{"compound": "Ge5SiN8", "space_group": "F-43m", "system": "-2% biaxial strain in the (001) plane", "method": "DFT-PBE", "computed band-gap energy [eV]": 1.78}
{"compound": "ordered In0.5Ga0.5N", "space_group": "Pna2_1, No. 33", "method": "DFT-PBE", "computed band-gap energy [eV]": 0.50, "observed": "In0.5Ga0.5N (alloy, wurtzite, P63mc): band gap 1.75 eV (film, 295 K, optical absorption)"}
{"compound": "Ga2Sn", "space_group": "P6_3/mmc, No. 194", "method": "DFT-PBEsol", "computed band-gap energy [eV]": 0.00}
{"compound": "YGa2N3", "space_group": "C2/c, No. 15", "system": "cell parameters taken from YSc2N3", "method": "HSEsol", "computed band-gap energy [eV]": 1.70}